Computed values

We ran r2SCAN on tetragonal YOF (P4/nmm) and found that its orientation-averaged linear expansion coefficient α(300 K) is 13.0 ppm/°C, its mean CLTE, 300 K to 1000 K is 14.3 ppm/°C, its fully quasi-harmonic thermal expansion coefficient at 300 K is 14.1 ppm/°C, its average Gruneisen parameter at 300 K is 2.01, its thermal pressure coefficient at 300 K is 5.2 MPa/K and its zero-point lattice expansion ΔV/V is 0.80 % of volume. We ran r2SCAN+rVV10 on GaAlSb2 (P-4m2) and found that its orientation-averaged linear expansion coefficient α(300 K) is 5.4 ppm/°C, its mean CLTE, 300 K to 1000 K is 5.9 ppm/°C, its fully quasi-harmonic thermal expansion coefficient at 300 K is 5.5 ppm/°C, its average Gruneisen parameter at 300 K is 0.68, its thermal pressure coefficient at 300 K is 0.90 MPa/K and its zero-point lattice expansion ΔV/V is 0.35 % of volume. When LiBC (P6_3/mmc) is calculated with r2SCAN, the orientation-averaged linear expansion coefficient α(300 K) is 9.4 ppm/°C, the fully quasi-harmonic thermal expansion coefficient at 300 K is 9.8 ppm/°C, the average Gruneisen parameter at 300 K is 1.22, the thermal pressure coefficient at 300 K is 3.5 MPa/K, the zero-point lattice expansion ΔV/V is 1.59 % of volume and the average atomic volume at 300 K is 7.74 A^3/atom. When monoclinic ZnWO4 is calculated with r2SCAN, the orientation-averaged linear expansion coefficient α(300 K) is 8.7 ppm/°C, the mean CLTE, 300 K to 1000 K is 9.9 ppm/°C, the fully quasi-harmonic thermal expansion coefficient at 300 K is 9.4 ppm/°C, the average Gruneisen parameter at 300 K is 1.42, the thermal pressure coefficient at 300 K is 4.0 MPa/K and the zero-point lattice expansion ΔV/V is 0.64 % of volume. In experiments on it, the linear thermal expansion coefficient is 8 10⁻⁶/K (powder, along a, 300 K, synchrotron and neutron diffraction). We ran r2SCAN on W2C (Pbcn) and found that its orientation-averaged linear expansion coefficient α(300 K) is 5.1 ppm/°C, its mean CLTE, 300 K to 1000 K is 5.8 ppm/°C, its fully quasi-harmonic thermal expansion coefficient at 300 K is 5.2 ppm/°C, its average Gruneisen parameter at 300 K is 1.97, its thermal pressure coefficient at 300 K is 5.3 MPa/K and its zero-point lattice expansion ΔV/V is 0.39 % of volume. Experimentally, it has a linear thermal expansion coefficient of 5.8 10⁻⁶/K (orthorhombic). We ran r2SCAN on HfNi4P2 (P4_2/mnm) and found that its orientation-averaged linear expansion coefficient α(300 K) is 10.7 ppm/°C, its mean CLTE, 300 K to 1000 K is 11.6 ppm/°C, its fully quasi-harmonic thermal expansion coefficient at 300 K is 11.4 ppm/°C, its electronic contribution to the thermal expansion coefficient is 0.1 ppm/°C, its average Gruneisen parameter at 300 K is 2.13 and its thermal pressure coefficient at 300 K is 6.7 MPa/K. When Ti2Bi (I4/mmm) is calculated with r2SCAN, the orientation-averaged linear expansion coefficient α(300 K) is 7.7 ppm/°C, the fully quasi-harmonic thermal expansion coefficient at 300 K is 8.2 ppm/°C, the electronic contribution to the thermal expansion coefficient is -0.3 ppm/°C, the average Gruneisen parameter at 300 K is 0.90, the thermal pressure coefficient at 300 K is 1.7 MPa/K and the zero-point lattice expansion ΔV/V is 0.30 % of volume. When gamma-InSe (R3m) is calculated with r2SCAN+rVV10, the orientation-averaged linear expansion coefficient α(300 K) is 10.1 ppm/°C, the mean CLTE, 300 K to 1000 K is 10.4 ppm/°C, the fully quasi-harmonic thermal expansion coefficient at 300 K is 11.0 ppm/°C, the average Gruneisen parameter at 300 K is 0.55, the thermal pressure coefficient at 300 K is 0.75 MPa/K and the zero-point lattice expansion ΔV/V is 0.30 % of volume. Experimentally, InSe (phase not stated) has a linear thermal expansion coefficient of 16 10⁻⁶/K (in the basal plane, 300 K).